Simulation summary

Ge1 Sn1 [P3m1], neutral vacancy on the tin sublattice (next to 4 Ge), supercell of 32 atoms, under tin-rich conditions; SevenNet-0 (machine-learned potential); defect formation energy: 0.91 eV
Hf1 S4 Si4 Zr3 [I4mm], chlorine-for-sulfur substitution (next to 5 Zr), 1 in every 8 substituted; LDA (remark: doubtful: it includes the strain energy of another functional's geometry); substitution energy: 0.78 eV
Sc3InGa4N8 [P1]; PBEsol; mean electron mass: 0.25 m_e
As2 Ba1 Sr1 Zn1 [P3m1], (11-20) face, 4.4 Å thick film; PBEsol; theoretical smallest direct gap: 0.295 eV
Pr [P63/mmc]; PBEsol; net moment: 2.04 μB/atom
As1 Ga1 In1 P1 [R3m], (11-20) face, 4.1 Å thick film; PBEsol; mean distance to the nearest neighbour: 2.385 Å; distance between the film's outermost nuclei: 2.875 Å; shortest distance between two atoms: 2.288 Å
Bi4 Ge1 Sn1 Te8 [Cm], free-standing 2D crystal, thickness 1 layer; PET-OMat-S+D3(BJ) (machine-learned potential); cleavage energy: 0.49 J/m2
Ag2 Cu1 Sn1 [P2_1/m], (010) face, 6.8 Å thick film; PET-OMAD-S (machine-learned potential); surface energy: 0.85 J/m2
NbSiC2 [P63mc], (11-20) surface, 8.0 Å film; PBEsol; surface energy: 1.92 J/m2
monoclinic KO3Cl [P2_1/m], (010) face, 16.8 Å thick film; HSE06@PBE; theoretical smallest direct gap: 6.977 eV; vs experimental value: bulk KO3Cl (P21/m): band gap 8.0 eV (reflection and photoemission yield spectra)
Cl1 In1 [Cmcm], (001) face, 15.8 Å thick film; r2SCAN; mean distance to the nearest neighbour: 2.805 Å; distance between the film's outermost nuclei: 13.04 Å; shortest distance between two atoms: 2.711 Å
Hf1 N8 Zr7 [C2/m], neutral vacancy on the zirconium sublattice (site 1 of 4), 32-atom supercell, elemental reference states; MACE-MPA-0 (machine-learned potential); defect formation energy: 2.59 eV
Si-II, (001) face, 4.6 Å thick film; PET-OMAD-S (machine-learned potential); surface energy: 0.96 J/m2; vs experimental value: Si (Fd-3m): surface energy 1.24 J/m² (single crystal, solid-vapour)
CaIn2 [P63/mmc]; PBEsol; lattice constant a: 4.874 Å; lattice constant c: 7.638 Å; density: 5.700 g/cm³; mean distance to the nearest neighbour: 3.008 Å; shortest distance between two atoms: 2.906 Å; vs experimental value: a = 4.9, c = 7.75 Å (CaIn2 type)
Al3 Si5 Ti4 [Cm]; r2SCAN; energy of formation: -0.50 eV/atom
Be2 Ge1 Li1 Pb1 [P4/nmm], silicon-for-germanium substitution, 1 in every 6 substituted; PBE; lattice constant a: 3.907 Å; lattice constant c: 11.07 Å; mean distance from the doped site to its 4 nearest neighbours: 2.342 Å; change in volume per atom: -0.967 %